Calculated properties

According to r2SCAN+U, tetratitanium heptoxide (Ti4O7) [P-1] (remark: in its own antiferromagnetic order) has a magnetization M of 0.00 μB/atom.
At the PBE+D3 level, CeRhAs [Pnma] shows a μ_spin(Ce) of 0.00 Bohr magnetons.
At the HSEsol level, Li2O [Fm-3m] shows an enthalpy of formation of -1.93 eV/atom. In experiments on it, the formation enthalpy is -142.6 kcal/mol (anti-fluorite, 298 K).
At the revPBE+D3 level, spinel mercury chromium sulfide (remark: D3 may have made this false; without LO-TO splitting) shows a maximum zone-center phonon frequency (no LO-TO splitting) of 386 cm-1.
At the r2SCAN+D3 level, VAu2 intermetallic [Cmcm] shows a volume per atom of 16.4 Å³/atom. In the lab, it shows a volume of 15.93 Å³/atom (diffraction).
At the revTPSS level, L12 scandium trialuminide shows a unit-cell edge length a of 4.078 angstrom. Experimentally, ScAl3 (Pm-3m) has a = 4.103 Å (L12 ordered cubic, 300 K).
According to vdW-DF2, the strontium tin selenide Sr2SnSe5 [P2_12_12] has a unit-cell edge length a of 12.545 angstrom, a cell length b of 17.277 angstrom and a c-axis lattice parameter of 8.926 angstrom. As measured, it has a = 12.057, b = 16.583, c = 8.639 Å (293 K, diffraction, on the paper's own axes).
According to DD-RSH-CAM with spin-orbit coupling, corundum-type rhodium sesquioxide (at the r²SCAN equilibrium geometry) has a theoretical lowest direct bandgap of 2.77 eV. When Rh2O3 (III, Pbca) is measured, the band gap is 1.2 eV.
At the r²SCAN level, YAl2 [Fd-3m] shows a compression modulus of 86 GPa. Measurements on it find a bulk modulus of 80 GPa.
At the PBEsol level, the europium indium phosphide Eu3In2P4 [Pnnm] shows a μ_spin(Eu) of 6.68 Bohr magnetons.
At the optB86b-vdW level, thallium bismuth telluride (TlBiTe2) [R-3m] shows an enthalpy of formation of -0.29 eV/atom.
According to BLYP, orthorhombic lanthanum rhodate has an enthalpy of formation of -2.23 eV/atom.
At the optB86b-vdW level, Ba2GdInTe5 [Cmc21] shows a μ_spin(Gd) of 6.90 Bohr magnetons.
According to r2SCAN0, Gd3Ga5O12 [Ia-3d] has a theoretical lowest direct bandgap of 6.45 eV. Measurements on Gd3Ga5O12 (Ia-3d) find a band gap of 5.7 eV (garnet, 298 K).
At the vdW-DF2 level, C15 Rh2Lu [Fd-3m] shows an enthalpy of formation of -0.75 eV/atom.
At the SCAN level, the thallium silver telluride TlAgTe2 [I-4m2] shows a volume per atom of 28.9 Å³/atom. Measurements on it find a volume of 29.23 Å³/atom (diffraction).
At the revPBE+D3 level, AgVO2(IO3)2 [Pccn] shows a volume per atom of 14.0 Å³/atom.
According to AM05, ScCo2 [Fd-3m] has a magnetization M of 0.00 μB/atom.
According to HSE06, NaCl-type yttrium monosulfide has a unit-cell edge length a of 5.504 angstrom. In experiments on it, a = 5.49 Å.
At the RPBE level, karelianite (vanadium(III) oxide) shows an elastic modulus C33 of 321 GPa, an elastic modulus C44 of 119 GPa and an elastic modulus C66 of 80.6 GPa. Experimentally, V2O3 (R-3c) has a C33 of 332 GPa (trigonal, single crystal, 293 K, ultrasonic) and a C44 of 80 GPa (high-temperature metallic phase, 273 K).
According to r2SCAN with independent particles and HSE06's gap, at long wavelengths, zinc blende ZnS (at the r²SCAN equilibrium geometry) has a RI of 2.28 and a birefringence magnitude of 0.000. When ZnS (F-43m) is measured, the refractive index is 2.35 (sphalerite, at 589 nm). When ZnS (wurtzite, P63mc) is measured, the size of the birefringence is 0.004 (single crystal, at 1400 nm).
According to BLYP, zircon-type YAsO4 [I41/amd] has an enthalpy of formation of -2.42 eV/atom.
At the revTPSS level, tellurium tetraiodide (TeI4) [I4_1/amd] (remark: it relaxed far from the starting structure) shows a unit-cell edge length a of 20.948 angstrom and a c-axis lattice parameter of 11.796 angstrom. In the lab, TeI4 (I41/amd) shows a = 16.12, c = 11.2 Å (tetragonal, X-ray diffraction).
According to HSE06, cubic europium difluoride has a Γ-point TO mode frequency of 177 cm-1. In experiments on it, the zone-centre TO phonon is 203 cm⁻¹ (fluorite, 80 K).